DFT results

- ScSbSe2Te [R3m]: SevenNet-0+D3(BJ) (machine-learned potential) polycrystalline shear modulus in the Voigt-Reuss-Hill approximation 17.70 GPa, E_Hill 46.60 GPa, single-crystal elastic constant C11 70.46 GPa, single-crystal elastic constant C12 28.49 GPa, single-crystal elastic constant C13 28.74 GPa, single-crystal elastic constant C33 68.69 GPa
- La4Y2O9 [C2/m], +2% biaxial strain parallel to (001): PBE (remark: doubtful) m_h* (harmonic average over directions) 4.317 mₑ
- Al2PAs [Pmn21], -0.8% biaxial strain in the (001) plane: GFN1-xTB (tight binding) total energy per atom referenced to zero strain 1.301 meV/atom, average in-plane stress (σ_xx + σ_yy)/2 (tensile > 0) -1.231 GPa
- YHo3N4 [Pm-3m]: PBEsol a 4.819 Å, theoretical density 9.492 g/cm3, average distance from each atom to its closest neighbor 2.410 Å
- zincblende aluminum arsenide: PBE calculated energy band gap 1.50 eV [measured: band gap = 2.15 eV (zincblende, 298 K)]
- ordered Al0.5In0.5N [P3m1]: PBE (remark: without LO-TO splitting) maximum zone-center phonon frequency (no LO-TO splitting) 691 cm-1
- cubic perovskite BaMoO3 [Pm-3m], +1% biaxial strain parallel to (110): PBEsol theoretical density 7.130 g/cm3, average distance from each atom to its closest neighbor 2.175 Å, minimum first-shell distance around O 2.010 Å, maximum first-shell bond length around oxygen 2.028 Å, (110) out-of-plane strain -0.829 % [measured: unstrained BaMoO3 (perovskite type, Pm-3m): density = 7.079 g/cm³ (X-ray cell volume)]
- ordered In0.25Ga0.75P [Cm], +1.2% biaxial strain parallel to (100): PBE (remark: doubtful: the cell isn't fully relaxed) mean atomic volume 22.8 A^3/atom
- Cs2Ni3P2I2 [Fmm2]: PBEsol calculated minimum direct energy gap 1.355 eV
- TlInV4O9 [C2/m]: PBE+U enthalpy of formation -2.17 eV/atom
- niobium diarsenide [C2/m], uniaxial strain ε = +1% along [100]: PET-OMat-S+D3(BJ) (machine-learned potential) mean atomic volume 17.9 A^3/atom [measured: unstrained NbAs2 (C2/m): volume = 18.01 Å³/atom (295 K, diffraction)]
- MnCl2 [C2/m], +2.4% biaxial strain in the (001) plane: HSE06 calculated energy band gap 5.03 eV
- InAlB2N4 [P3m1]: GW (G₀W₀@PBE) calculated energy band gap 1.83 eV
- antifluorite K2ReBr6 [Fm-3m], -1.2% biaxial strain in the (001) plane: PBE (remark: not the ground state) largest single-site spin moment (m_max) 2.348 μ_B, total energy per atom referenced to zero strain 0.580 meV/atom, average in-plane stress (σ_xx + σ_yy)/2 (tensile > 0) -0.214 GPa
- HfTaMoC3 [P-3m1], 33% unlike-species pairs, P-3m1 ordering: TPSS DOS within ~0.4 eV of E_F 0.338 states/eV per atom
- gamma-TiAl [P4/mmm], +2% uniaxial strain along [100]: revTPSS calculated energy band gap 0.00 eV [measured: unstrained TiAl (phase not stated): band gap = 0 eV (metallic, no gap)]
- HfZrTi2O8 [P422]: PBE (remark: doubtful: it includes the strain energy of another functional's geometry) enthalpy of formation -3.23 eV/atom
- Mg2Zn2Si4P3N5 [P1], uniaxial strain ε = +2% along [100]: PBE (remark: doubtful) m_h* (harmonic average over directions) 2.526 mₑ
- Pd2Fe3 [R-3m]: MACE-MPA-0 (machine-learned potential) single-crystal elastic constant C44 43.96 GPa
- MnCrGe2 [Fm-3m]: MACE-MPA-0 (machine-learned potential) mean atomic volume 13.9 A^3/atom
- Ca7La [P-6m2]: WC DOS within ~0.2 eV of E_F 1.577 states/eV per atom
- InGa3B2As6 [P3m1]: PET-OMAD-S (machine-learned potential) incompressibility 74 GPa
- RbK2Fe2F7 [I4/mmm]: PBE+U net spin moment 0.00 μB per atom
- Li2Ca2Mg2O5 [P-3m1]: PBE theoretical density 3.096 g/cm3, average distance from each atom to its closest neighbor 2.167 Å, a 3.227 Å, unit-cell edge length c 13.24 Å, avg. NN distance at the Ca site (6 neighbors) 2.355 Å
- Ga4Al3P7 [R3m], +1% biaxial strain in the (0001) plane: PBE a 3.932 Å, unit-cell edge length c 66.44 Å, theoretical density 3.229 g/cm3, average distance from each atom to its closest neighbor 2.386 Å, minimum first-shell distance around Ga 2.385 Å, maximum first-shell bond length around gallium 2.403 Å
- MnCoNi2 [Pmmm], [001] axis strained by -4.5%, remaining dimensions unchanged: MEAM (force field) total energy per atom referenced to zero strain 23.88 meV/atom, applied uniaxial stress (σ > 0 for tension) -16.30 GPa
- NaNbOH3 [P-1]: WC enthalpy of formation -0.71 eV/atom
- La3FeAl2O9 [Cmmm], +3% biaxial strain parallel to (001): LDA net spin moment 0.27 μB per atom
- InGa3Se3S [P3m1], external pressure of 3 GPa: GLLB-SC calculated energy band gap 1.35 eV
- gallium(II) sulfide [P63/mmc], NiAs-type starting geometry: PBEsol calculated energy band gap 0.00 eV [measured: GaS (β): band gap = 2.5 eV (indirect)]
- Li2HfO3 [C2/m], +2% biaxial strain in the (001) plane: LDA maximum first-shell bond length around oxygen 2.160 Å, (001) out-of-plane strain -0.675 %
- TlSbVO4 [P4322]: PBE+U largest single-site spin moment (m_max) 0.000 μ_B